Task: estimate the PET-OMat-S (machine-learned potential) result for ordered In0.5Al0.5P (I-42d, tetragonal) ((001)-plane biaxial strain: -1.5%).
Answer: volume 23 Å3/atom

Q: What does r2SCANh give for Ga3PAsSb (Cm, monoclinic)?
A: The volume is 24 Å3/atom.

Task: estimate the LDA result for Br3F (Cmc21, orthorhombic) (at 2 GPa).
Answer: theoretical band gap 0.5 eV

Task: estimate the r²SCAN result for CdLaY (Cmcm).
Answer: density of states within about 0.2 eV of the Fermi energy 0.856 states/eV per atom

Task: estimate the PBE0 result for In2AgLiSe3Te (P1, triclinic).
Answer: theoretical lowest direct bandgap 2.295 eV

Task: estimate the TPSS result for Ru3AgYb2Si4 (C222, orthorhombic).
Answer: density of states within about 0.4 eV of the Fermi energy 0.497 states/eV per atom

Task: estimate the PET-OMat-S (machine-learned potential) result for MnCoNi10 (C2/m).
Answer: bulk elastic modulus 185 GPa

Q: What does LDA give for TaVIr10 (C2/m) (remark: doubtful: it includes the strain energy of another functional's geometry)?
A: The E_mix (ref. VIr5 and TaIr5, both Cmmm) is 7.925 meV atom⁻¹.

Task: estimate the GGA-PBEsol result for NiPtMoW (Pmmm, orthorhombic).
Answer: ΔEf -0.1 eV atom⁻¹

Task: estimate the PET-OMat-S (machine-learned potential) result for D022 Al3Ta ((100)-plane biaxial strain: -1%).
Answer: volume 16 Å3/atom
As measured, unstrained Al3Ta (I4/mmm) has a volume of 15.75 Å³/atom (293 K, diffraction).

Q: What does LAK give for Nb2C (P-3m1, trigonal) ((10-10)-plane biaxial strain: +1.6%)?
A: The density of states within about 0.2 eV of the Fermi energy is 0.288 states/eV per atom, the mean carrier speed at the Fermi energy is 3.686 10⁵ m/s, the energy difference ΔE with respect to the unstrained lattice is 8.036 meV atom⁻¹ and the mean in-plane stress σ∥ (positive = tensile) is 6.038 GPa.

Q: What does LDA give for TiSnPtS6 (R3) (+2.4% biaxial strain in the (0001) plane) (remark: doubtful: the cells may differ in a second way, such as a distortion that only some of them made, so their differences needn't come from the stated change)?
A: The energy difference ΔE with respect to the unstrained lattice is 8.022 meV atom⁻¹.

Task: estimate the SevenNet-0 (machine-learned potential) result for BaBO3 (P1, triclinic).
Answer: shear modulus (VRH average) 18.13 GPa, VRH-averaged elastic modulus E 47.23 GPa, Poisson's ratio (Hill) 0.303, speed of sound (longitudinal, polycrystalline) 4.029 km s⁻¹, speed of sound (shear waves, polycrystal) 2.143 km s⁻¹ and θD from elastic constants 280.0 K

Q: What does r²SCAN give for AlMo3Zr2 (R-3m, rhombohedral)?
A: The volume is 18 Å3/atom.

Task: estimate the GGA-PBEsol result for SrGeP2O8 (C2/m) (-1% uniaxial strain along [010]) (remark: without LO-TO splitting).
Answer: highest Γ-point phonon frequency 1182 cm⁻¹

Task: estimate the GGA-PBEsol result for MgHfIrTl (F-43m) (on the lattice of MgHfIrAl) (remark: doubtful).
Answer: static dielectric constant ε0 29